First-principles data

r²SCAN run on ZrIr2SiGe in I4mm, -4.5% uniaxial strain along [001], other dimensions held finished: density of states within about 0.4 eV of the Fermi level = 0.329 states/eV per atom, energy relative to the unstrained cell = 41.51 meV/atom, uniaxial stress, positive in tension = -19.25 GPa
PET-MAD-S 1.6 (machine-learned potential) run on Ca2Au6In in Fm-3m finished: lowest optical phonon at the zone centre (negative if imaginary) = 33.24 cm⁻¹
r²SCAN run on TiVB2 in Amm2 finished: lattice constant a = 3.001 Å, lattice constant b = 3.137 Å, lattice constant c = 8.293 Å, density = 5.123 g/cm³, mean distance to the nearest neighbour = 2.041 Å
SCAN run on Cd3Zn3Se5Te in P3m1 finished: energy of formation = -0.67 eV/atom
GGA-PBEsol run on Eu2Ni3 in P-3m1 finished: bulk modulus = 39 GPa
HSE06 run on silver indium disulfide in R-3m finished: lattice constant a = 3.780 Å, lattice constant c = 19.45 Å, density = 5.935 g/cm³, mean distance to the nearest neighbour = 2.679 Å, shortest distance from S to its first shell of neighbours = 2.637 Å, longest distance from S to its first shell of neighbours = 2.805 Å; vs lab value: a = 3.76, c = 19.364 Å (diffraction); AgInS2 (chalcopyrite, I-42d): density = 5 g/cm³ (X-ray)
r2SCAN+SOC run on MnRhCoGe in F-43m finished: density of states within about 0.2 eV of the Fermi level = 0.266 states/eV per atom, largest spin moment on one atom = 3.592 μB, largest orbital moment on one atom, in size = 0.033 μB
GGA-PBEsol run on NaLi2MoO4 in P-42_1m finished: energy of formation = -1.62 eV/atom
rev-vdW-DF2 run on arsenic(II) sulfide in C2/c, at 4.5 GPa finished: hole mass (harmonic mean over directions) = 0.564 m_e
r²SCAN run on La2Ni2O5 in C2/c finished: shortest distance from La to its first shell of neighbours = 2.390 Å, longest distance from La to its first shell of neighbours = 3.070 Å
r2SCAN+D3(BJ) run on MgLa4Ag2Zn in R-3m, on the lattice of MgSc4Ag2Zn finished: density of states within about 0.2 eV of the Fermi level = 0.767 states/eV per atom
GGA-PBEsol run on In4NSb3 in I222, at 4 GPa finished: lattice constant a = 3.214 Å, lattice constant b = 7.591 Å, lattice constant c = 14.53 Å, density = 7.855 g/cm³, mean distance to the nearest neighbour = 2.494 Å, shortest distance from Sb to its first shell of neighbours = 2.896 Å
SOGGA run on CsMoSeO6 in P312 finished: energy of formation = -1.48 eV/atom
PET-OMAD-S (machine-learned potential) run on Pb3CdSe4 in R-3m finished: shear modulus (Hill average) = 20.18 GPa, Young's modulus (Hill average) = 53.69 GPa, elastic constant C11 = 75.58 GPa, elastic constant C12 = 38.26 GPa, elastic constant C13 = 43.51 GPa, elastic constant C33 = 72.07 GPa
r²SCAN run on In6P4AsSb in P3m1, at 3 GPa finished: volume = 26.5 Å³/atom
mTASK run on SnGeBi4Se8, sheet, +2% biaxial strain in its plane finished: theoretical band gap = 0.23 eV
MVS run on GaAl3P4 in Amm2 finished: hole mass (harmonic mean over directions) = 0.353 m_e
SevenNet-l3i5 (machine-learned potential) run on CaCu in P6_3/mmc finished: shear modulus (Hill average) = 8.87 GPa, Young's modulus (Hill average) = 23.17 GPa, elastic constant C11 = 57.02 GPa, elastic constant C12 = 38.49 GPa, elastic constant C13 = 7.81 GPa, elastic constant C33 = 14.64 GPa
HSE06 run on scandium sesquiselenide in Fddd, -2% biaxial strain in the (001) plane finished: volume = 23.5 Å³/atom
HSE06 run on MgHfPtZn in P-42m (remark: doubtful: it includes the strain energy of another functional's geometry) finished: energy relative to the F-43m order = 27.14 meV/atom
optPBE-vdW run on ZrTi2V6 in C2/m finished: density of states within about 0.2 eV of the Fermi level = 1.596 states/eV per atom
r²SCAN run on potassium antimony hexafluoride in R-3 (remark: without LO-TO splitting) finished: top optical phonon = 655 cm-1
PET-OMAD-S+D3(BJ) (machine-learned potential) run on Sc2GaAlN4 in Cm (remark: without LO-TO splitting) finished: top optical phonon = 700 cm-1
r²SCAN run on β-oxygen in R-3m, +2% biaxial strain in the (0001) plane, other dimensions held finished: largest spin moment on one atom = 0.653 μB